Calculated properties

Within GLLB-SC, monoclinic Sn3SiO8 in C2/m is found to have a theoretical band gap of 3.04 eV.
Within GGA-PBE, a two-dimensional (2D) nanosheet of B2PN is found to have a lattice constant a of 2.834 Å, a lattice constant b of 5.054 Å, a mean distance to the nearest neighbour of 1.564 Å, a height between the outermost atoms of 0.000 Å, a shortest distance from N to its first shell of neighbours of 1.458 Å and a longest distance from N to its first shell of neighbours of 1.556 Å.
Within GGA-PBE, tetragonal PbBi2S2Te2 in I-4m2 is found to have a density of 7.116 g/cm³, a mean distance to the nearest neighbour of 2.953 Å, a lattice constant a of 6.189 Å, a lattice constant c of 11.51 Å and a mean distance from the Pb site to its 6 nearest neighbours of 3.055 Å. In experiments on PbBi2S2Te2 (aleksite, P-3m1), the density is 7.59 g/cm³ (calculated from X-ray cell).
TiO2-II in Pbcn (+1.2% biaxial strain in the (010) plane) was studied in GGA-PBEsol, where its longest distance from Ti to its first shell of neighbours equals 2.080 Å and its strain normal to the (010) plane equals -1.192 %.
orthorhombic Zn2Hg3SeTe4 in Imm2 was studied in GGA-PBE (remark: doubtful: the gap is so narrow that the bands may be crossed or inverted), where its theoretical smallest direct gap equals 0.144 eV.
hexagonal TaSiC2 in P63mc was studied in SevenNet-0 (machine-learned potential), where its shear modulus (Hill average) equals 71.06 GPa, its Young's modulus (Hill average) equals 190.4 GPa, its elastic constant C11 equals 306.1 GPa, its elastic constant C12 equals 137.6 GPa, its elastic constant C13 equals 143.8 GPa and its elastic constant C33 equals 320.9 GPa.
Within MACE-MPA-0 (machine-learned potential), CoCu in C2/m is found to have a volume of 11.5 Å³ per atom.
Within rSCAN, trigonal SnO2 in P3221 (in the unit cell of TiO2) is found to have a theoretical smallest direct gap of 2.421 eV. Experimentally, unstrained SnO2 (rutile, P42/mnm) has a band gap of 3.7 eV (0 K).
Within PET-OMAD-S (machine-learned potential), orthorhombic W2MoSi6 in Fmmm is found to have a lowest optical phonon at the zone centre (negative if imaginary) of 140.0 cm⁻¹.
rhombohedral TiBiSc2O6 in R3 was studied in GGA-PBE, where its volume equals 12.7 Å³ per atom.
monoclinic ZnP2O6 in Cc (-0.5% uniaxial deformation along [010]) was studied in GGA-PBEsol, where its volume equals 13.4 Å³ per atom. Measurements on unstrained ZnP2O6 (Cc) find a volume of 13.17 Å³/atom (293 K, diffraction).
Within r2SCAN meta-GGA, 1T-PtSe2 in P-3m1 (+2% uniaxial strain along [0001], other dimensions held) is found to have a density of states within about 0.2 eV of the Fermi level of 0.189 states/eV per atom and a mean Fermi velocity of 4.347 10⁵ m/s.
tetragonal Pt6GaPb in P4/mmm was studied in PET-OMAD-S (machine-learned potential), where its energy of formation equals -0.28 eV per atom.
Within GFN1-xTB (tight binding), trigonal Si3Ge2Sn in P3m1 (+3.6% (0001) biaxial strain) is found to have a lowest optical phonon at the zone centre (negative if imaginary) of 42.48 cm⁻¹.
Within r2SCAN meta-GGA, a two-dimensional (2D) nanosheet of Sb2SeTe2 (+1% in-plane biaxial strain) is found to have an energy relative to the unstrained cell of 1.589 meV/atom and a mean in-plane stress, positive in tension of 0.867 N/m.
orthorhombic MnAl6 (under biaxial strain of +2.25% in the (001) plane, other dimensions fixed) was studied in GGA-PBEsol, where its theoretical band gap equals 0.00 eV. In experiments on unstrained MnAl6 (Cmcm), the band gap is 0 eV (metallic, no gap).
Within GGA-PBE, wurtzite GaSb in P63mc (+2.4% (0001) biaxial strain) is found to have a volume of 31.2 Å³ per atom.
Within DFT-LDA, layered Li2MnO3 in C2/m is found to have a net moment of 0.00 μB per atom.
Within GGA-PBEsol, LuYSi2O7 in C2/c is found to have a mean electron mass of 0.48 electron masses.
Within GGA-PBEsol, orthorhombic PdSn4 in Ccce is found to have an energy of formation of -0.30 eV per atom. Experimentally, PdSn4 (Ccce) has a formation enthalpy of -135 kJ/mol.
Within SevenNet-l3i5 (machine-learned potential), L12 Ag3Au is found to have a shear modulus (Hill average) of 21.93 GPa, a Young's modulus (Hill average) of 61.49 GPa, an elastic constant C11 of 125.2 GPa, an elastic constant C12 of 94.58 GPa, an elastic constant C44 of 27.91 GPa and a Poisson's ratio (Hill average) of 0.402.
A two-dimensional (2D) nanosheet of SiP (in the unit cell of GeP) was studied in GGA-PBEsol, where its mean distance to the nearest neighbour equals 2.288 Å, its height between the outermost atoms equals 4.566 Å and its mean distance from the Si site to its 4 nearest neighbours equals 2.313 Å.
Within GGA-PBEsol, willemite-II Si3N4 (+2% (001) biaxial strain) is found to have a static permittivity of 9.6. Measurements on unstrained Si3N4 (phase not stated) find a static permittivity of 7.5 (300 K).
Zr2N in P42/mnm (-4.5% biaxial strain in the (001) plane) was studied in GGA-PBEsol, where its density of states within about 0.2 eV of the Fermi level equals 0.583 states/eV per atom, its energy relative to the unstrained cell equals 83.01 meV/atom and its mean in-plane stress, positive in tension equals -19.24 GPa.